We ran r2SCAN on PdSrH₆ in No. 166 (-0.75% uniaxial strain along [0001]) and found that its total (electronic + ionic) dielectric constant is 12.6.
We ran r2SCAN on Na₂K₂SeTe in No. 99 and found that its V/N is 31.8 Å^3/atom.
We ran PET-OMAD-S (machine-learned potential) on Zn₂Hg₃SeTe₄ in No. 160 and found that its formation energy is -0.23 eV/atom.
When Ag3PO4 in R3c is calculated with PBEsol, the computed minimum vertical band gap is 0.938 eV.
When Cd₄MgSeTe₄ in No. 44 is calculated with AM05, the formation energy is -0.45 eV/atom.
When ScMgNO in No. 51 is calculated with HSE06, the V/N is 12.3 Å^3/atom.
We ran LDA on YPt2Zn in P4/mmm and found that its V/N is 16.6 Å^3/atom.
When MgZnTe2 in I-42d is calculated with PBEsol (remark: without LO-TO splitting), the highest phonon wavenumber at q = 0 (without LO–TO splitting) is 255 cm^-1.
When GaAu₃Ca₂ in No. 8 is calculated with optB88-vdW, the computed band gap is 0.00 eV.
When Hf₂Te in No. 139 (on the lattice of Ti2Te) is calculated with r2SCAN, the ab-plane ρ × λ is 11.70 10⁻¹⁶ Ω m² and the bulk resistivity × MFP, c direction is 9.506 10⁻¹⁶ Ω m².
When HfPbK₂Te₄ in No. 10 (at 0.5 GPa) is calculated with HSE06, the a-axis lattice constant is 7.881 Å, the lattice parameter b is 4.372 Å, the unit cell dimension c is 8.419 Å, the crystallographic density Dx is 5.816 g/cm³, the average nearest-neighbor distance is 3.096 Å and the shortest Hf–X distance (X in the first shell) is 2.879 Å.
When AlNiRuNb in No. 119 (at 4 GPa) is calculated with LDA, the D(E) averaged from about 0.2 eV below to about 0.2 eV above EF is 0.664 states/eV per atom and the Fermi-surface average of vF is 2.413 10⁵ m/s.
When GeSiO4 in Cmmm (+1.6% biaxial strain in the (010) plane, other dimensions held) is calculated with GLLB-SC, the computed band gap is 5.01 eV.
When Cr3Si in Fm-3m is calculated with MACE-MPA-0 (machine-learned potential), the isotropic shear modulus μ (Hill approximation) is 66.06 GPa, the Young's modulus (Voigt–Reuss–Hill average) is 179.4 GPa, the C11 is 287.3 GPa, the C12 is 172.3 GPa, the C44 is 72.47 GPa and the Poisson's ratio (Voigt–Reuss–Hill average) is 0.358. When Cr3Si (Pm-3n) is measured, the shear modulus is 137 GPa, the Young's modulus is 342 GPa (single crystal, Voigt-Reuss mean of ultrasonic elastic constants) and the Poisson's ratio is 0.286.
When ε-InSe (+1.5% uniaxial strain along [11-20]) is calculated with r²SCAN+D3(BJ), the a-axis lattice constant is 4.024 Å, the unit cell dimension c is 16.80 Å, the crystallographic density Dx is 5.410 g/cm³, the average nearest-neighbor distance is 2.643 Å, the shortest In–X distance (X in the first shell) is 2.643 Å and the first-shell In bond distance (max.) is 2.787 Å. Measurements on unstrained InSe (P-6m2) find a = 4.005, c = 16.64 Å (X-ray diffraction). Measurements on unstrained InSe (rhombohedral, R3m) find a density of 5.53 g/cm³.
We ran HSE06 on Ca2S5O in C2 and found that its computed band gap is 1.88 eV.
When Cu₃IrRh₂ in No. 38 is calculated with HSE06, the D(E) averaged from about 0.4 eV below to about 0.4 eV above EF is 0.631 states/eV per atom.
When CuRu₂W in No. 47 is calculated with r2SCAN, the D(E) averaged from about 0.2 eV below to about 0.2 eV above EF is 0.468 states/eV per atom, the Fermi-surface average of vF is 3.984 10⁵ m/s, the direction-averaged Drude plasma frequency is 4.186 eV and the direction-averaged ρλ is 14.35 10⁻¹⁶ Ω m².
We ran HSE06 on CuNiRuTa in No. 47 (-2.4% biaxial strain in the (001) plane) and found that its D(E) averaged from about 0.2 eV below to about 0.2 eV above EF is 0.111 states/eV per atom, its strain energy Es is 22.95 meV/atom and its avg. in-plane stress (+ = tension) is -12.06 GPa.
We ran PBEsol on CaCo₂SiGa in No. 107 and found that its formation energy is -0.49 eV/atom.
We ran GW (G₀W₀@HSE06) on V₂MgO₆ in No. 12 (-1.2% uniaxial strain along [100]) (remark: doubtful: a label or description may not fit the structure that was computed) and found that its computed band gap is 5.25 eV.
We ran PBEsol on Nb₂VTiN₂ in No. 44 and found that its longitudinal acoustic velocity (polycrystalline average) is 6.904 km/s, its polycrystalline transverse sound velocity is 3.640 km/s and its Debye temperature from elastic constants is 521.5 K.
We ran r2SCAN on NaBiTe2 in R3m and found that its computed minimum vertical band gap is 1.684 eV.
We ran mBEEF on CoLaSb₂ in No. 129 and found that its D(E) averaged from about 0.2 eV below to about 0.2 eV above EF is 0.581 states/eV per atom, its spin polarization P close to the Fermi level is -36.94 % and its max. atomic spin moment ms is 1.406 μB.